Relaxed structures from a DFT study of interstitial Mo in Sb2Se3 (Pnma)

They can include metastable forms and reference structures, such as a clean host or a free molecule. Learned potentials proposed many of the starting structures, and made any amorphous part.

A periodic cell (MoSb24Se36, charge -4), relaxed in DD-RSH-CAM:
61
Lattice="0 0 -11.609 0 -11.9659 0 -12.0115 0 0" pbc="T T T"
Sb -4.189 -4.954 -11.252
Sb -4.252 -8.938 -11.152
Sb -4.303 -1.034 -11.204
Se -10.353 -4.985 -11.142
Se -10.27 -1.171 -11.083
Se -10.379 -8.977 -11.04
Se -6.642 -4.97 -10.215
Se -6.686 -1.01 -10.169
Se -6.637 -8.968 -10.14
Sb -11.647 -11.032 -9.756
Sb -11.44 -3.071 -9.725
Sb -11.667 -7.158 -9.59
Se -3.581 -11.019 -9.393
Se -3.557 -6.908 -9.394
Se -3.55 -2.974 -9.386
Se -1.059 -9.166 -8.306
Se -9.385 -3.1 -8.066
Se -9.73 -10.754 -7.875
Se -9.618 -7.081 -7.881
Sb -5.705 -10.933 -7.816
Sb -5.695 -6.883 -7.806
Sb -5.722 -2.982 -7.837
Se -0.631 -0.825 -7.488
Se -0.618 -5.032 -7.237
Se -4.506 -8.901 -6.508
Se -4.461 -4.905 -6.511
Se -4.531 -0.988 -6.519
Mo -0.031 -10.405 -6.278
Sb -10.234 -4.882 -6.333
Sb -10.459 -0.689 -6.093
Sb -10.015 -8.804 -5.719
Sb -1.166 -7.951 -5.54
Sb -1.753 -3.265 -5.34
Se -7.492 -11.014 -5.155
Sb -2.462 -10.926 -5.234
Se -7.374 -6.937 -5.136
Se -7.478 -3.03 -5.143
Se -11.433 -2.904 -4.325
Se -11.211 -6.98 -4.031
Sb -6.301 -9.004 -3.8
Sb -6.217 -4.954 -3.788
Sb -6.31 -1.034 -3.813
Se -11.301 -10.812 -3.743
Se -2.531 -5.058 -3.617
Se -2.537 -0.996 -3.513
Se -2.629 -8.986 -3.388
Se -8.452 -8.946 -2.269
Se -8.433 -4.999 -2.301
Se -8.471 -1.006 -2.279
Sb -0.367 -0.906 -2.066
Sb -0.337 -9.001 -2.022
Sb -0.532 -4.915 -1.879
Se -5.363 -10.946 -1.508
Se -5.329 -6.982 -1.505
Se -5.377 -2.98 -1.502
Sb -7.752 -10.986 -0.498
Se -1.494 -10.965 -0.539
Sb -7.717 -6.923 -0.45
Se -1.685 -6.783 -0.482
Se -1.589 -2.956 -0.502
Sb -7.81 -3.04 -0.423

A periodic cell (MoSb24Se36, net moment 2 μB), relaxed in DD-RSH-CAM:
61
Lattice="0 0 -11.609 0 -11.9659 0 -12.0115 0 0" pbc="T T T"
Sb -4.277 -8.909 -11.256
Sb -4.279 -4.946 -11.255
Sb -4.252 -0.929 -11.251
Se -10.549 -9.063 -10.895
Se -10.571 -5.035 -10.92
Se -10.456 -1.034 -10.823
Se -6.636 -8.968 -10.212
Se -6.647 -4.966 -10.242
Se -6.644 -1.004 -10.198
Sb -11.76 -6.997 -9.566
Se -3.492 -10.944 -9.453
Se -3.507 -6.952 -9.47
Sb -11.753 -11.009 -9.424
Sb -11.726 -3.125 -9.418
Se -3.489 -2.99 -9.445
Se -9.562 -6.98 -8.093
Se -9.53 -10.991 -8.019
Se -9.53 -2.997 -8.042
Sb -5.64 -10.942 -7.884
Sb -5.679 -6.889 -7.881
Sb -5.636 -2.964 -7.894
Se -0.645 -9.003 -7.26
Se -0.65 -4.952 -7.322
Se -0.608 -0.93 -7.11
Se -4.502 -8.866 -6.587
Se -4.476 -4.946 -6.515
Se -4.465 -0.99 -6.546
Sb -10.256 -8.948 -6.276
Sb -10.288 -4.949 -6.272
Sb -10.253 -0.964 -6.047
Sb -2.037 -10.841 -5.403
Se -7.409 -10.996 -5.296
Se -7.522 -7.026 -5.265
Sb -1.841 -6.956 -5.21
Se -7.538 -3.025 -5.247
Sb -1.71 -2.798 -5.249
Se -11.414 -6.963 -4.381
Se -11.322 -2.995 -4.315
Se -10.749 -10.938 -4.158
Sb -6.256 -8.99 -3.971
Sb -6.394 -5.009 -3.893
Sb -6.342 -1.043 -3.891
Se -2.678 -8.984 -3.502
Se -2.475 -4.95 -3.51
Se -2.415 -0.81 -3.479
Mo -0.819 -10.656 -2.969
Se -8.425 -8.987 -2.343
Se -8.545 -4.998 -2.32
Se -8.506 -1.006 -2.314
Sb -0.325 -5.002 -1.861
Sb -11.481 -8.397 -1.765
Se -5.343 -10.982 -1.583
Se -5.381 -6.974 -1.568
Se -5.362 -2.984 -1.609
Sb -0.046 -1.105 -1.378
Se -1.484 -7.013 -0.669
Se -1.583 -3.039 -0.588
Se -1.54 -11.146 -0.518
Sb -7.703 -10.99 -0.525
Sb -7.766 -6.995 -0.548
Sb -7.705 -3.003 -0.523

A periodic cell (MoSb24Se36, charge -1, net moment 3 μB), relaxed in DD-RSH-CAM:
61
Lattice="0 0 -11.609 0 -11.9659 0 -12.0115 0 0" pbc="T T T"
Sb -4.264 -8.909 -11.261
Sb -4.253 -4.928 -11.269
Sb -4.22 -0.914 -11.271
Se -10.598 -5.009 -10.956
Se -10.536 -9.059 -10.881
Se -10.394 -0.969 -10.838
Se -6.637 -4.972 -10.256
Se -6.622 -8.971 -10.211
Se -6.631 -1.006 -10.207
Sb -11.719 -6.967 -9.479
Se -3.509 -6.948 -9.469
Sb -11.708 -3.087 -9.455
Se -3.494 -2.998 -9.451
Sb -11.735 -11.005 -9.444
Se -3.494 -10.946 -9.45
Se -9.513 -6.952 -8.105
Se -9.515 -3.003 -8.066
Se -9.535 -10.99 -7.993
Sb -5.656 -10.948 -7.899
Sb -5.686 -6.89 -7.895
Sb -5.648 -2.973 -7.909
Se -0.628 -4.938 -7.378
Se -0.625 -9.004 -7.24
Se -0.621 -0.923 -7.098
Se -4.521 -8.872 -6.601
Se -4.484 -1.006 -6.556
Se -4.484 -4.946 -6.523
Sb -10.264 -4.974 -6.333
Sb -10.285 -9.024 -6.153
Sb -10.265 -0.972 -6.044
Sb -2.077 -10.824 -5.363
Se -7.406 -11.002 -5.303
Se -7.528 -7.018 -5.255
Sb -1.709 -2.773 -5.258
Sb -1.861 -6.976 -5.189
Se -7.548 -3.034 -5.238
Se -11.432 -6.969 -4.379
Se -11.338 -3.005 -4.328
Se -10.741 -10.96 -4.189
Sb -6.257 -8.983 -3.965
Sb -6.381 -5.014 -3.888
Sb -6.338 -1.051 -3.912
Se -2.722 -8.952 -3.496
Se -2.503 -4.954 -3.526
Se -2.457 -0.8 -3.482
Mo -0.839 -10.685 -2.915
Se -8.425 -8.997 -2.338
Se -8.535 -5.004 -2.314
Se -8.491 -1.005 -2.306
Sb -0.378 -4.985 -1.838
Sb -11.514 -8.411 -1.724
Se -5.33 -10.981 -1.577
Se -5.387 -6.983 -1.575
Se -5.361 -2.984 -1.603
Sb -11.965 -1.076 -1.473
Se -1.511 -7.022 -0.659
Sb -7.769 -6.998 -0.554
Se -1.608 -3.01 -0.609
Se -1.535 -11.217 -0.459
Sb -7.695 -11.001 -0.514
Sb -7.701 -3.004 -0.507

A periodic cell (MoSb24Se36, charge -1, net moment 3 μB), relaxed in HSE06:
61
Lattice="0 0 -11.609 0 -11.9659 0 -12.0115 0 0" pbc="T T T"
Sb -4.271 -8.905 -11.257
Sb -4.256 -4.927 -11.269
Sb -4.229 -0.914 -11.271
Se -10.612 -5.004 -10.962
Se -10.558 -9.059 -10.889
Se -10.403 -0.965 -10.833
Se -6.634 -4.974 -10.267
Se -6.624 -8.975 -10.22
Se -6.631 -1.005 -10.216
Se -3.501 -10.949 -9.459
Sb -11.701 -6.961 -9.478
Se -3.518 -6.946 -9.475
Se -3.503 -2.999 -9.461
Sb -11.716 -11.001 -9.438
Sb -11.694 -3.093 -9.45
Se -9.51 -6.96 -8.091
Se -9.512 -2.992 -8.054
Se -9.528 -10.992 -7.986
Sb -5.647 -10.947 -7.906
Sb -5.679 -6.893 -7.903
Sb -5.64 -2.973 -7.912
Se -0.626 -4.941 -7.38
Se -0.62 -9.005 -7.23
Se -0.615 -0.916 -7.088
Se -4.527 -8.873 -6.605
Se -4.488 -1.006 -6.564
Se -4.492 -4.952 -6.533
Sb -10.271 -4.972 -6.344
Sb -10.29 -9.037 -6.148
Sb -10.268 -0.964 -6.032
Sb -2.064 -10.819 -5.355
Se -7.392 -11.001 -5.292
Sb -1.705 -2.766 -5.261
Se -7.523 -7.021 -5.243
Sb -1.859 -6.968 -5.178
Se -7.544 -3.03 -5.223
Se -11.433 -6.97 -4.391
Se -11.34 -2.997 -4.331
Se -10.735 -10.956 -4.178
Sb -6.266 -8.985 -3.955
Sb -6.391 -5.017 -3.881
Sb -6.341 -1.049 -3.898
Se -2.718 -8.947 -3.503
Se -2.509 -4.951 -3.528
Se -2.45 -0.809 -3.492
Mo -0.836 -10.68 -2.924
Se -8.413 -9 -2.333
Se -8.53 -5.004 -2.306
Se -8.481 -1.01 -2.301
Sb -0.396 -4.988 -1.848
Sb -11.524 -8.42 -1.747
Se -5.333 -10.981 -1.565
Se -5.389 -6.987 -1.565
Se -5.367 -2.987 -1.592
Sb -11.973 -1.064 -1.477
Se -1.504 -7.03 -0.667
Sb -7.765 -7.002 -0.558
Se -1.609 -3.017 -0.621
Se -1.539 -11.214 -0.47
Sb -7.695 -11.006 -0.516
Sb -7.7 -3.005 -0.504

A periodic cell (MoSb24Se36, charge +6), relaxed in r2SCAN+rVV10:
61
Lattice="0 0 -11.609 0 -11.9659 0 -12.0115 0 0" pbc="T T T"
Sb -4.258 -4.868 -11.194
Sb -4.259 -1.086 -11.208
Se -10.452 -5.035 -11.015
Se -10.448 -1.069 -11.022
Se -10.355 -9.03 -10.919
Se -6.403 -8.942 -10.134
Se -6.634 -5.026 -10.145
Se -6.628 -0.928 -10.145
Sb -11.707 -3.04 -9.823
Sb -11.606 -10.987 -9.629
Sb -11.602 -7.062 -9.62
Se -3.486 -2.975 -9.377
Se -3.141 -10.923 -9.316
Se -3.106 -6.968 -9.321
Mo -4.298 -8.937 -9.165
Se -9.638 -3.019 -8.016
Se -9.496 -11.039 -7.95
Se -9.494 -6.96 -7.938
Sb -5.729 -2.961 -7.864
Sb -6.228 -11.079 -7.351
Se -0.6 -8.991 -7.319
Sb -6.228 -6.775 -7.348
Se -0.763 -4.998 -7.167
Se -0.748 -1.011 -7.181
Se -4.621 -8.9 -6.674
Se -4.522 -4.954 -6.51
Se -4.518 -0.933 -6.542
Sb -10.319 -4.991 -6.239
Sb -10.309 -1.045 -6.243
Sb -10.324 -9.005 -6.138
Sb -1.718 -11.09 -5.471
Sb -1.739 -6.868 -5.431
Se -7.618 -2.991 -5.177
Sb -1.875 -2.994 -5.232
Se -7.592 -11.083 -5.037
Se -7.591 -6.907 -5.04
Se -11.443 -10.964 -4.247
Se -11.444 -7.02 -4.248
Se -11.513 -2.994 -4.124
Sb -6.318 -4.875 -3.86
Sb -6.288 -1.116 -3.865
Sb -6.306 -8.968 -3.55
Se -2.594 -5.036 -3.524
Se -2.606 -0.951 -3.538
Se -2.635 -8.962 -3.3
Se -8.556 -8.967 -2.295
Se -8.468 -4.939 -2.214
Se -8.442 -1.026 -2.224
Sb -0.385 -4.948 -2.071
Sb -0.4 -1.024 -2.083
Sb -0.247 -8.974 -2.022
Se -5.347 -10.97 -1.659
Se -5.356 -6.951 -1.698
Se -5.282 -2.986 -1.361
Sb -3.541 -8.948 -0.779
Se -1.555 -2.987 -0.63
Sb -7.729 -11.039 -0.494
Se -1.476 -10.896 -0.502
Se -1.435 -7.015 -0.501
Sb -7.725 -6.911 -0.501
Sb -7.77 -2.997 -0.278

A periodic cell (MoSb24Se36, charge -2, net moment 2 μB), relaxed in HSE06:
61
Lattice="0 0 -11.609 0 -11.9659 0 -12.0115 0 0" pbc="T T T"
Sb -4.272 -8.981 -11.108
Se -10.506 -5.053 -11.055
Sb -4.222 -5.005 -11.136
Sb -4.286 -1.06 -11.117
Se -10.547 -8.975 -11.017
Se -10.482 -1.017 -11.028
Se -6.644 -9.008 -10.1
Se -6.632 -4.998 -10.08
Se -6.649 -0.984 -10.09
Sb -11.729 -10.965 -9.651
Sb -11.534 -3.031 -9.66
Sb -11.717 -6.994 -9.61
Se -3.533 -10.989 -9.329
Se -3.558 -6.994 -9.312
Se -3.539 -2.987 -9.304
Se -9.407 -11.011 -8.318
Se -9.508 -6.944 -8.142
Se -9.475 -2.936 -8.074
Sb -5.673 -10.945 -7.771
Sb -5.725 -6.961 -7.777
Sb -5.732 -3.01 -7.812
Se -0.796 -9.008 -7.58
Se -0.696 -1.036 -7.544
Se -0.598 -4.956 -7.354
Sb -9.376 -9.046 -6.533
Se -4.56 -8.923 -6.415
Se -4.546 -4.975 -6.449
Se -4.596 -1.037 -6.443
Sb -10.248 -4.757 -6.347
Sb -10.671 -0.11 -6.097
Sb -1.889 -11.13 -5.998
Sb -1.647 -6.977 -5.442
Mo -11.773 -9.616 -5.274
Sb -1.731 -3.018 -5.305
Se -7.477 -11.057 -5.096
Se -7.504 -6.985 -5.089
Se -7.574 -3.067 -5.11
Se -11.305 -7.118 -4.439
Se -11.383 -2.928 -4.354
Se -2.104 -9.127 -3.862
Sb -6.321 -9.006 -3.78
Sb -6.332 -4.987 -3.787
Sb -6.355 -1.11 -3.771
Se -2.423 -0.886 -3.753
Se -2.536 -4.993 -3.63
Se -10.856 -10.826 -3.235
Se -8.43 -8.913 -2.184
Se -8.459 -4.996 -2.18
Se -8.457 -1.089 -2.169
Sb -0.385 -0.895 -2.08
Sb -0.244 -8.934 -1.853
Sb -0.51 -4.956 -1.864
Se -5.37 -10.99 -1.468
Se -5.319 -6.968 -1.419
Se -5.357 -3.01 -1.367
Se -1.592 -10.895 -0.683
Se -1.678 -3.012 -0.627
Se -1.725 -6.826 -0.522
Sb -7.73 -11.005 -0.44
Sb -7.688 -6.961 -0.397
Sb -7.737 -3.046 -0.349

A periodic cell (MoSb24Se36, charge -1, net moment 3 μB), relaxed in DD-RSH-CAM:
61
Lattice="0 0 -11.609 0 -11.9659 0 -12.0115 0 0" pbc="T T T"
Sb -3.927 -1.116 -11.186
Sb -4.304 -9.19 -11.051
Se -10.629 -1.017 -11.092
Se -10.489 -9.012 -11.013
Se -10.485 -5.017 -11.039
Sb -4.114 -4.994 -11.033
Se -6.555 -5.005 -10.228
Se -6.678 -8.992 -10.089
Se -7.285 -1.07 -9.994
Sb -11.764 -3.041 -9.757
Sb -11.738 -10.98 -9.692
Sb -11.664 -7.011 -9.694
Se -3.499 -11.147 -9.303
Se -3.457 -6.986 -9.337
Se -3.32 -3.025 -9.314
Mo -5.163 -1.268 -8.724
Se -9.599 -10.976 -8.106
Se -9.513 -6.983 -8.124
Se -9.627 -2.967 -8.131
Sb -5.587 -6.911 -7.658
Sb -6.491 -3.532 -7.551
Se -0.652 -8.965 -7.388
Se -0.627 -4.971 -7.362
Sb -5.996 -10.847 -7.283
Se -0.696 -0.983 -7.346
Se -4.465 -4.864 -6.488
Se -4.36 -8.871 -6.424
Sb -10.252 -4.992 -6.363
Sb -10.318 -8.971 -6.299
Sb -10.333 -0.974 -6.296
Se -4.451 -0.728 -6.283
Sb -1.773 -11.026 -5.457
Sb -1.75 -7.019 -5.442
Sb -1.741 -3.035 -5.434
Se -7.418 -7.025 -5.178
Se -7.622 -11.03 -5.1
Se -7.519 -2.951 -5.064
Se -11.365 -6.984 -4.453
Se -11.374 -10.962 -4.405
Se -11.385 -2.991 -4.396
Sb -6.348 -8.937 -3.655
Sb -6.325 -5.065 -3.705
Se -2.472 -8.94 -3.624
Se -2.446 -5.007 -3.632
Sb -6.32 -1.006 -3.647
Se -2.487 -0.994 -3.639
Se -8.542 -8.989 -2.254
Se -8.528 -5.056 -2.32
Se -8.513 -0.979 -2.192
Sb -0.332 -8.911 -2.075
Sb -0.277 -5.005 -2.086
Sb -0.329 -0.943 -2.08
Se -5.393 -7.05 -1.608
Se -5.384 -2.946 -1.474
Se -5.399 -11.052 -1.281
Se -1.528 -10.868 -0.762
Se -1.474 -3.001 -0.801
Se -1.501 -6.937 -0.707
Sb -7.764 -7.014 -0.543
Sb -7.723 -2.97 -0.365
Sb -7.761 -11.033 -0.208

A periodic cell (MoSb24Se36, charge -2, atomic moments summing to 1.7 μB), relaxed in r2SCAN+rVV10:
61
Lattice="0 0 -11.609 0 -11.9659 0 -12.0115 0 0" pbc="T T T"
Sb -4.261 -8.982 -11.106
Se -10.499 -5.041 -11.071
Sb -4.209 -5.002 -11.125
Sb -4.271 -1.057 -11.112
Se -10.482 -1.015 -11.056
Se -10.534 -8.976 -11.016
Se -6.661 -9.009 -10.092
Se -6.647 -5 -10.069
Se -6.659 -0.991 -10.078
Sb -11.781 -10.97 -9.656
Sb -11.567 -3.018 -9.66
Sb -11.758 -6.984 -9.61
Se -3.528 -10.992 -9.311
Se -3.543 -6.995 -9.288
Se -3.517 -2.991 -9.281
Se -9.406 -11.028 -8.336
Se -9.492 -6.929 -8.168
Se -9.463 -2.931 -8.096
Sb -5.715 -10.952 -7.761
Sb -5.757 -6.961 -7.764
Sb -5.767 -3.019 -7.8
Se -0.804 -9.006 -7.6
Se -0.735 -1.031 -7.559
Se -0.608 -4.95 -7.365
Sb -9.365 -9.057 -6.538
Se -4.548 -8.922 -6.409
Se -4.533 -4.976 -6.433
Sb -10.221 -4.778 -6.368
Se -4.592 -1.043 -6.435
Sb -10.675 -0.132 -6.098
Sb -1.924 -11.129 -5.926
Sb -1.652 -6.988 -5.427
Mo -11.774 -9.607 -5.28
Sb -1.744 -3.024 -5.288
Se -7.475 -11.06 -5.115
Se -7.506 -6.994 -5.11
Se -7.587 -3.063 -5.142
Se -11.283 -7.104 -4.418
Se -11.378 -2.926 -4.32
Se -2.146 -9.118 -3.818
Sb -6.266 -9.004 -3.795
Sb -6.303 -4.981 -3.82
Sb -6.316 -1.116 -3.791
Se -2.457 -0.89 -3.705
Se -2.543 -5.001 -3.591
Se -10.845 -10.815 -3.254
Se -8.431 -8.907 -2.217
Se -8.482 -4.997 -2.222
Se -8.468 -1.096 -2.204
Sb -0.353 -0.909 -2.054
Sb -0.439 -4.952 -1.863
Sb -0.213 -8.913 -1.805
Se -5.354 -10.993 -1.492
Se -5.304 -6.964 -1.449
Se -5.345 -3.013 -1.385
Se -1.599 -10.881 -0.656
Se -1.656 -3.006 -0.623
Sb -7.746 -11.002 -0.459
Se -1.709 -6.822 -0.51
Sb -7.699 -6.96 -0.416
Sb -7.755 -3.049 -0.365

A periodic cell (MoSb24Se36, charge +5, atomic moments summing to 0.9 μB), relaxed in r2SCAN+rVV10:
61
Lattice="0 0 -11.609 0 -11.9659 0 -12.0115 0 0" pbc="T T T"
Sb -4.291 -9.129 -11.46
Sb -4.292 -4.778 -11.46
Sb -4.098 -0.968 -11.053
Se -10.412 -9.1 -11.015
Se -10.402 -4.97 -11.023
Se -10.418 -1.052 -10.956
Se -6.558 -8.981 -10.191
Se -6.556 -4.94 -10.19
Se -6.503 -0.978 -9.904
Sb -11.621 -7.012 -9.827
Sb -11.706 -11.037 -9.719
Sb -11.703 -3.01 -9.728
Se -3.336 -6.944 -9.608
Se -3.348 -10.903 -9.424
Se -3.334 -3.011 -9.431
Se -9.518 -7.005 -8.087
Se -9.616 -10.957 -7.996
Sb -5.569 -10.964 -7.993
Se -9.625 -3.054 -8.003
Sb -5.547 -2.938 -7.997
Mo -2.499 -6.993 -7.468
Se -0.851 -8.953 -7.358
Sb -6.045 -6.949 -7.342
Se -0.837 -5.033 -7.331
Se -0.755 -1.005 -7.18
Se -4.272 -8.706 -6.539
Se -4.26 -5.208 -6.538
Se -4.486 -0.963 -6.514
Sb -10.373 -8.955 -6.316
Sb -10.368 -5.069 -6.314
Sb -10.339 -1.029 -6.176
Sb -1.802 -11.047 -5.32
Se -7.468 -10.896 -5.281
Se -7.46 -3.075 -5.286
Sb -1.817 -2.923 -5.303
Se -7.55 -6.987 -5.083
Sb -1.815 -6.976 -4.696
Se -11.419 -10.942 -4.322
Se -11.43 -3.059 -4.316
Se -11.35 -6.999 -4.121
Sb -6.336 -1.002 -4.081
Sb -6.326 -9.053 -3.7
Sb -6.32 -4.907 -3.714
Se -2.524 -0.992 -3.494
Se -2.576 -9.03 -3.303
Se -2.577 -4.919 -3.305
Se -8.466 -0.974 -2.337
Se -8.503 -8.964 -2.233
Se -8.498 -4.956 -2.232
Sb -0.249 -0.991 -2.04
Sb -0.234 -9.01 -1.899
Sb -0.226 -4.937 -1.897
Se -5.328 -11.028 -1.531
Se -5.345 -6.966 -1.527
Se -5.336 -2.884 -1.546
Se -1.482 -11.021 -0.634
Se -1.413 -6.965 -0.568
Se -1.484 -2.918 -0.638
Sb -7.767 -10.943 -0.519
Sb -7.768 -2.97 -0.535
Sb -7.663 -6.957 -0.318
